Calculated properties

Within HSE06, Ba₆ZrTe₃Se₅ (space group #42) is found to have a theoretical direct band gap of 2.315 eV and a directionally averaged hole effective mass (harmonic mean) of 0.581 m_0.
Ba₃SrNb₂O₉ (space group #164) (-1.2% biaxial strain parallel to (0001)) was studied in r²SCAN, where its theoretical direct band gap equals 3.574 eV.
ordered BaS₀.₅Se₀.₅ (space group #160) was studied in TASK, where its theoretical direct band gap equals 3.792 eV.
Within HSE06, Mg₃NSb (space group #221) (biaxially strained by +1.6% in the (001) plane, cell otherwise fixed) is found to have a theoretical direct band gap of 1.486 eV. Experiment gives Mg3NSb (Pm-3m) a smallest direct gap of 1.3 eV (film, 295 K, optical absorption onset).
Sb₄O₂S₂TeSe (space group #8) was studied in GW (G₀W₀@r2SCAN), where its theoretical direct band gap equals 1.286 eV.
Within HSE06, V₄Co₄SiGe₃ (space group #215) (at 16 GPa) is found to have a theoretical direct band gap of 2.010 eV.
In₃Al₂As₃Sb₂ (space group #160) was studied in HISS, where its theoretical direct band gap equals 0.496 eV.
Within RS-DDH, InAl₂N₃ (space group #164) (at 12 GPa) is found to have a theoretical direct band gap of 4.709 eV.
Within LDA, MgCd₂S₃ (space group #156) is found to have a theoretical direct band gap of 1.362 eV.
Al2CO (space group R-3m) (+1% biaxial strain in the (11-20) plane) was studied in M06, where its theoretical direct band gap equals 2.527 eV.
Within r²SCAN, Ag₂CdZrS₄ (space group #121) (-1.5% biaxial strain parallel to (100)) is found to have a theoretical direct band gap of 1.775 eV.
Within DD-RSH-CAM, Ba₂AgO₂F (space group #166) is found to have a theoretical direct band gap of 5.615 eV.
Within HSE06, Pb₂CdS₂Se (space group #164) (at 3 GPa) is found to have a theoretical direct band gap of 1.234 eV.
Within PBEsol, CuAl₂SbSe₂ (space group #119) (remark: doubtful: the gap is so narrow that the bands may be crossed or inverted) is found to have a theoretical direct band gap of 0.131 eV.
Within mBEEF, HfSnO₄ (space group #113) is found to have a theoretical direct band gap of 3.387 eV.
Ra2LaSbO6 (space group R-3) (-0.75% uniaxial strain along [11-20]) was studied in DD-r2SCANH, where its theoretical direct band gap equals 6.830 eV.
tin(II) oxide (space group #31) was studied in HSE06, where its theoretical direct band gap equals 2.775 eV. In experiments on SnO (P4/nmm), the smallest direct gap is 2.5 eV.
TaPtAl (space group F-43m) (-1.2% uniaxial strain along [110]) was studied in HSE06, where its theoretical direct band gap equals 1.037 eV.
Within HSE06, Cu₂ZnSnSe₃S (space group #8) is found to have a theoretical direct band gap of 0.803 eV. As measured, Cu2ZnSn(S0.25Se0.75)4 (alloy, kesterite, I-4) has an optical gap of 1.1 eV (film, solar cell absorber, S/(S+Se) ratio by EDS, external quantum efficiency).
beryllium monosulfide (space group #136) ([001] axis strained by +1%, remaining dimensions unchanged) was studied in DD-r2SCANH, where its theoretical direct band gap equals 5.600 eV.
Within r²SCAN, RhAsS (space group P213) is found to have a theoretical direct band gap of 1.778 eV.
Within r²SCAN, ordered Sc₀.₅Ga₀.₅N (space group #166) (uniaxial strain ∥ [112̄0]: +0.8%) is found to have a theoretical direct band gap of 3.271 eV.
Within HSE06, ordered Mg₀.₆Zn₀.₄O (space group #166) (-1.6% biaxial strain parallel to (0001)) is found to have a theoretical direct band gap of 4.842 eV.
Within LC-ωPBE, ZnAlSbTe (space group R3m) (-2% uniaxial strain along [1-100]) is found to have a theoretical direct band gap of 6.315 eV.